Calculated properties

Calculations on monoclinic VMoB₂ in Pm, No. 6 with PET-OMat-S (machine-learned potential) yield an atomic volume of 9.7 A^3/atom.
Calculations on orthorhombic Ca₂CdPSb in Cmc2₁, No. 36 (-0.5% uniaxial strain along [100]) with PET-OMat-S+D3(BJ) (machine-learned potential) yield an atomic volume of 25.8 A^3/atom.
With MS-PBEl, we obtain for CrMn2Ir in Fm-3m (remark: doubtful) an atomic volume of 13.7 A^3/atom.
With r2SCAN, we obtain for tetragonal SrAuPb₂Ge in I4mm, No. 107 an atomic volume of 27.7 A^3/atom.
Calculations on cubic SrPtSn in P2₁3, No. 198 with PBEsol yield an atomic volume of 27.9 A^3/atom. In experiments on SrPtSn (Pnma), the volume is 23.97 Å³/atom (diffraction).
Calculations on monoclinic PbCd₂Se₃ in P2₁/m, No. 11 with PBEsol yield an atomic volume of 24.7 A^3/atom.
With MACE-MPA-0 (machine-learned potential), we obtain for tetragonal Lu₂Ni₃MnGe₄ in P-4m2, No. 115 an atomic volume of 16.1 A^3/atom.
With MACE-MPA-0 (machine-learned potential), we obtain for monoclinic In₅Sn₂ in C2/m, No. 12 (+1% uniaxial strain along [100]) an atomic volume of 27.4 A^3/atom.
Calculations on tetragonal UWN₄ in P4/mmm, No. 123 (+1% biaxial strain in the (001) plane) with PBEsol yield an atomic volume of 10.9 A^3/atom.
Calculations on Cu3AsS3Se in Cm with PET-OMat-S (machine-learned potential) yield an atomic volume of 19.4 A^3/atom.
Calculations on PbSn2Te3 in Immm with r²SCAN+rVV10 yield an atomic volume of 32.6 A^3/atom.
Calculations on B2 rhodium aluminide with AM05 yield an atomic volume of 13.1 A^3/atom.
Calculations on orthorhombic SbAl₂NAs₂ in Imm2, No. 44 with GAM yield an atomic volume of 21.3 A^3/atom.
With HSE06, we obtain for orthorhombic Ba₂Sr₂Se₃Te in Pmmm, No. 47 (-2% biaxial strain in the (001) plane) an atomic volume of 34.7 A^3/atom.
Calculations on ZrPd2Si3 in I4/mmm with r2SCAN yield an atomic volume of 16.2 A^3/atom.
With MEAM (force field), we obtain for orthorhombic V₂Pt₃ in Immm, No. 71 (+3% biaxial strain in the (100) plane) an atomic volume of 14.7 A^3/atom.